First-principles data

Crystal & Space group & System & Functional & Remark & Result & measured \\
\hline
MnCoNi$_2$ & C2/m & - & PBEsol & - & unit-cell edge length a 8.267 Å; cell length b 2.511 Å; length of lattice vector c 4.222 Å; ρ$_{calc}$ 8.919 g cm⁻³; mean nearest-neighbor separation 2.440 Å; lattice parameter β (conventional cell) 100.8 deg & - \\
ScTaS$_4$ & P2/m & - & r2SCAN+D3(BJ) & - & unit-cell edge length a 5.758 Å; cell length b 3.535 Å; length of lattice vector c 6.205 Å; ρ$_{calc}$ 4.656 g cm⁻³; mean nearest-neighbor separation 2.455 Å; lattice parameter β (conventional cell) 90.02 deg & - \\
C18H8N4O2 & C2/m & at 6 GPa & HSE06+D3 & - & unit-cell edge length a 9.819 Å; cell length b 15.47 Å; length of lattice vector c 3.409 Å; ρ$_{calc}$ 2.003 g cm⁻³; mean nearest-neighbor separation 1.195 Å; d$_{min}$(O–first shell) 1.228 Å & C18H8N4O2 (C2/m): a = 10.591, b = 16.035, c = 3.802 Å (296 K, X-ray diffraction, on the paper's own axes) \\
MnFe$_3$PtNi & Pmm2 & pressurized to 2.5 GPa & PBEsol & doubtful & unit-cell edge length a 2.550 Å; cell length b 3.571 Å; length of lattice vector c 7.593 Å; ρ$_{calc}$ 11.44 g cm⁻³; mean nearest-neighbor separation 2.439 Å; d$_{min}$(Pt–first shell) 2.550 Å & - \\
Sc$_2$PdSb$_3$ & P$\bar{4}$m2 & (001)-plane biaxial strain: +0.75% & r²SCAN & - & unit-cell edge length a 3.954 Å; length of lattice vector c 8.814 Å; ρ$_{calc}$ 6.768 g cm⁻³; mean nearest-neighbor separation 2.930 Å; d$_{min}$(Sb–first shell) 2.796 Å; longest Sb–neighbour distance in the first coordination sphere 3.476 Å & - \\
D019 Ti3Sn & P63/mmc & -1% biaxial strain in the (0001) plane & r²SCAN & - & unit-cell edge length a 5.832 Å; length of lattice vector c 4.782 Å; ρ$_{calc}$ 6.185 g cm⁻³; mean nearest-neighbor separation 2.894 Å; d$_{min}$(Ti–first shell) 2.887 Å; longest Ti–neighbour distance in the first coordination sphere 2.945 Å & unstrained Ti3Sn (D0_19, Ni3Sn type, P63/mmc): a = 5.916, c = 4.764 Å; unstrained Ti3Sn (P63/mmc): density = 6 g/cm³ \\
ZnTe & P6$_4$22 & pressurized to 2 GPa & HSE06 & - & unit-cell edge length a 4.258 Å; length of lattice vector c 9.632 Å; ρ$_{calc}$ 6.357 g cm⁻³; mean nearest-neighbor separation 2.666 Å; d$_{min}$(Zn–first shell) 2.666 Å; longest Zn–neighbour distance in the first coordination sphere 2.666 Å & ZnTe (sphalerite, F-43m) at ambient pressure: density = 5.68 g/cm³ \\
CuPtNi$_2$Al$_2$ & Amm2 & +1.6% [001] uniaxial strain & r²SCAN & - & unit-cell edge length a 3.580 Å; cell length b 3.720 Å; length of lattice vector c 11.28 Å; ρ$_{calc}$ 9.507 g cm⁻³; mean nearest-neighbor separation 2.538 Å; d$_{min}$(Cu–first shell) 2.557 Å & - \\
Ca$_3$Ag$_2$Sn$_2$As$_4$ & P$\bar{3}$m1 & (0001)-plane biaxial strain: +1% & r2SCAN+rVV10 & - & unit-cell edge length a 4.371 Å; length of lattice vector c 17.00 Å; ρ$_{calc}$ 5.155 g cm⁻³; mean nearest-neighbor separation 2.809 Å; d$_{min}$(Ag–first shell) 2.525 Å; longest Ag–neighbour distance in the first coordination sphere 2.525 Å & - \\
TiPtAu$_7$ & Imm2 & - & r²SCAN & - & unit-cell edge length a 3.849 Å; cell length b 9.063 Å; length of lattice vector c 8.869 Å; ρ$_{calc}$ 17.41 g cm⁻³; mean nearest-neighbor separation 2.756 Å & - \\
ordered Ta$_{0.25}$Nb$_{0.75}$PtSi & Pm & - & r²SCAN & - & unit-cell edge length a 6.458 Å; cell length b 3.816 Å; length of lattice vector c 7.387 Å; ρ$_{calc}$ 12.34 g cm⁻³; mean nearest-neighbor separation 2.482 Å; lattice parameter β (conventional cell) 90.03 deg & - \\
Pt2B & Pnnm & at 16 GPa & r²SCAN & doubtful & unit-cell edge length a 4.184 Å & - \\
Ag$_2$ZnSiO$_4$ & Pc & - & r²SCAN & - & unit-cell edge length a 5.475 Å; cell length b 5.459 Å; length of lattice vector c 8.784 Å; ρ$_{calc}$ 5.954 g cm⁻³; mean nearest-neighbor separation 1.848 Å; lattice parameter β (conventional cell) 127.5 deg & a = 5.42 Å (powder X-ray diffraction, on the paper's own axes) \\
Mg$_2$Sc$_2$MnS$_6$ & C2/m & - & r²SCAN & - & unit-cell edge length a 6.343 Å; cell length b 11.16 Å; length of lattice vector c 6.366 Å; ρ$_{calc}$ 3.006 g cm⁻³; mean nearest-neighbor separation 2.550 Å; lattice parameter β (conventional cell) 109.0 deg & - \\
Ba$_2$ZnAl & Imm2 & - & r²SCAN & - & unit-cell edge length a 4.065 Å; cell length b 5.781 Å; length of lattice vector c 11.12 Å; ρ$_{calc}$ 4.665 g cm⁻³; mean nearest-neighbor separation 3.045 Å & - \\
Li$_4$SrAs$_2$ & R$\bar{3}$m & - & r²SCAN & - & unit-cell edge length a 4.394 Å; length of lattice vector c 24.05 Å; ρ$_{calc}$ 3.286 g cm⁻³; mean nearest-neighbor separation 2.674 Å & - \\